Within SevenNet-l3i5+D3(BJ) (machine-learned potential), rhombohedral Li2NiMn3O8 (space group R-3m) (remark: not the ground state) is found to have a volume of 10 Å^3/atom.
Within MACE-MPA-0 (machine-learned potential), rhombohedral ordered Al1.5Ga0.5O3 (space group R3) is found to have a volume of 9 Å^3/atom.
zinc-blende cadmium selenide (space group F-43m) was studied in PBE+D3(BJ), where its volume equals 29 Å^3/atom. In the lab, CdSe (P63mc) shows a volume of 28.05 Å³/atom (diffraction).
ZnHg3Te4 (space group P-43m) was studied in Stillinger-Weber (force field), where its volume equals 32 Å^3/atom.
Within PET-OMAD-S (machine-learned potential), TiRh (space group P4/mmm) (-3% biaxial strain in the (110) plane) is found to have a volume of 14 Å^3/atom. When unstrained TiRh (P4/mmm) is measured, the volume is 14.95 Å³/atom (diffraction).
L12 MnPd3 (space group Pm-3m) was studied in PBE, where its volume equals 15 Å^3/atom. In experiments on MnPd3 (I4/mmm), the volume is 14.83 Å³/atom (diffraction).
Within revPBE+D3(BJ), thortveitite-type magnesium pyroarsenate (space group C2/m) is found to have a volume of 12 Å^3/atom. Measurements on it find a volume of 11.77 Å³/atom (diffraction).
trigonal W2Mo (space group P-3m1) (-1.5% biaxial strain in the (0001) plane) was studied in EAM (force field), where its volume equals 16 Å^3/atom.
Within PBE, tetragonal Ru2Ir2Cu3Al7 (space group P4mm) is found to have a volume of 14 Å^3/atom.
Within MACE-MPA-0 (machine-learned potential), monoclinic BST50 (space group Cm) (-1.6% biaxial strain in the (010) plane) is found to have a volume of 13 Å^3/atom.
tetragonal ScGaAl2N4 (space group P-42m) (-0.8% biaxial strain in the (001) plane) was studied in PBE, where its volume equals 12 Å^3/atom.
Within PBEsol, monoclinic sodium manganese dioxide (space group P2/c) (-0.8% biaxial strain in the (010) plane) is found to have a volume of 11 Å^3/atom. As measured, unstrained NaMnO2 (C2/m) has a volume of 10.70 Å³/atom (diffraction).
monoclinic TiIrCo2Si4 (space group Pm) (at 16 GPa) was studied in PBEsol, where its volume equals 12 Å^3/atom.
orthorhombic ZrWC (space group Ima2) was studied in PET-OMAD-S (machine-learned potential), where its volume equals 13 Å^3/atom.
Within revPBE+D3(BJ), trigonal ordered Sn1.5Ge0.5C (space group P3m1) (-1.2% biaxial strain in the (0001) plane) is found to have a volume of 19 Å^3/atom.
Within MACE-MPA-0 (machine-learned potential), tetragonal Ca2Ir2O5 (space group P4/mmm) is found to have a volume of 13 Å^3/atom.